Calculated properties

| Crystal | Space group | System | Method | Remark | Result | experiment |
|---|---|---|---|---|---|---|
| sodium ozonide | P21 | +1% uniaxial strain along [001], other dimensions held | vdW-DF-C09 | - | theoretical energy gap 0.00 eV | - |
| Ba2SrCl6 | P-62m | +1.5% shear strain between [1-100] and [0001] | GGA-PBEsol | - | theoretical Eg (direct) 4.223 eV | - |
| WRhCu2 | P4/mmm | - | SG4 | - | N(E) within ~0.2 eV of EF 1.088 states/eV per atom; average electron speed at the Fermi level 3.047 10⁵ m/s | - |
| B2NP | P3m1 | at 4 GPa | HSE | - | a-axis lattice constant 2.857 Å; lattice parameter c 4.821 Å; crystal density 3.246 g/cm3; average nearest-neighbor distance ⟨dNN⟩ 1.678 Å; shortest bond length from N to its first coordination sphere 1.582 Å; distance from nitrogen to the furthest atom in its first coordination sphere 1.719 Å | - |
| TaMoAu2 | Pmmm | - | HSE | - | N(E) within ~0.2 eV of EF 0.658 states/eV per atom; average electron speed at the Fermi level 5.236 10⁵ m/s | - |
| Zn3Al2S5Se | R3 | - | EV93 | - | theoretical energy gap 2.97 eV | - |
| YAgS2 | P3m1 | - | TASK | - | effective mass of electrons 0.97 m_0 | - |
| Pt2AuZn3 | P4/mmm | at 3 GPa | BEEF-vdW | - | theoretical energy gap 0.00 eV | - |
| K2SnZn2Te4 | C2/m | - | HSE | without LO-TO splitting | highest optical phonon frequency at Γ 196 cm-1 | - |
| scheelite-type barium tungstate | I41/a | +3% biaxial strain in the (001) plane, other dimensions held | v2-sregTM | - | theoretical Eg (direct) 4.924 eV | - |
| TlLiZn3O4 | Cm | - | MN15-L | - | direction-averaged hole mass mh (harmonic mean) 0.851 m_0 | - |
| ordered LiTa0.5Nb0.5O2 | P-6m2 | 1 + 1 superlattice | LDA | - | heat of formation -2.75 eV atom⁻¹ | - |
| ordered Y3Al0.5Ga0.5N | Fm-3m | - | TM | - | theoretical energy gap 0.00 eV | - |
| ZrSn2S2Se4 | P3m1 | - | r2SCAN+D3(BJ) | - | crystal density 5.230 g/cm3; average nearest-neighbor distance ⟨dNN⟩ 2.647 Å; a-axis lattice constant 3.764 Å; lattice parameter c 18.34 Å; average distance from the Sn site to its 6 nearest neighbors 2.671 Å | - |
| HIrS2 | P3m1 | - | DSH | - | theoretical Eg (direct) 3.058 eV | - |
| Ir2CuMg | Cmm2 | - | SOGGA | - | N(E) within ~0.4 eV of EF 0.725 states/eV per atom | - |
| NiB | Cmcm | - | LDA | - | N(E) within ~0.2 eV of EF 0.270 states/eV per atom; average electron speed at the Fermi level 4.939 10⁵ m/s | - |
| Sc6AlN7 | Immm | - | HSE12s | - | softest optical mode frequency at q = 0 (negative if unstable) -85.39 cm-1 | - |
| ordered Al2Ge0.5Sn0.5O5 | Amm2 | - | HSE06+BSE | - | refractive index at 589 nm including excitonic effects 1.878 | - |
| TiAg2 | Cmcm | on the lattice of TiCu2 | OFR2 | - | N(E) within ~0.2 eV of EF 0.475 states/eV per atom | - |
| CMo2 | P-3m1 | -1.5% biaxial strain in the (10-10) plane | mBEEF | - | N(E) within ~0.2 eV of EF 0.433 states/eV per atom; average electron speed at the Fermi level 6.828 10⁵ m/s; strain energy per atom 10.39 meV per atom; mean in-plane stress σ∥ (positive = tensile) -9.197 GPa | - |
| nickel phosphorus triselenide | C2/m | - | r2SCAN+rVV10 | not the ground state | a-axis lattice constant 6.142 Å; lattice parameter b 10.64 Å; lattice parameter c 6.911 Å; crystal density 5.027 g/cm3; average nearest-neighbor distance ⟨dNN⟩ 2.272 Å; conventional unit cell angle β 107.1 degrees | a = 6.14 Å (on the paper's own axes) |
| ordered Ta0.5Nb1.5CP | P3m1 | - | PET-MAD-S 1.6 (machine-learned potential) | - | heat of formation -0.91 eV atom⁻¹ | - |
| Cd2Mg5S7 | R3m | - | GGA-PBEsol | - | softest optical mode frequency at q = 0 (negative if unstable) 26.09 cm-1; direction-averaged optical dielectric constant 4.662; static refractive index n(0) averaged over directions 2.159; refractive index difference ne − no -0.020 | - |
| GeSn4C | Cm | at 4.5 GPa | v2-sregTM | - | N(E) within ~0.2 eV of EF 0.125 states/eV per atom | - |
| SrPdZn2 | R3m | - | TM | - | N(E) within ~0.2 eV of EF 0.493 states/eV per atom; average electron speed at the Fermi level 6.558 10⁵ m/s | - |
| In2GaAl3Se3S3 | P31m | - | rVV10 | - | effective mass of electrons 0.17 m_0 | - |
| lutetium hafnate pyrochlore | - | - | r²SCAN | - | effective mass of electrons 0.55 m_0 | - |
| Li2AgAsS4 | I-42m | +4.5% biaxial strain in the (100) plane, other dimensions held | PET-OMat-S (machine-learned potential) | - | strain energy per atom 18.57 meV per atom; mean in-plane stress σ∥ (positive = tensile) 2.820 GPa | - |
| PtCu | Pm-3m | - | r²SCAN | - | N(E) within ~0.2 eV of EF 1.202 states/eV per atom; average electron speed at the Fermi level 3.036 10⁵ m/s | - |
| YZrAs2 | R-3m | - | GGA-PBEsol | - | heat of formation -1.39 eV atom⁻¹ | - |
| VZr2Se6 | P-31m | - | r2SCAN+D3(BJ) | - | V/N 23.8 Å³ per atom | - |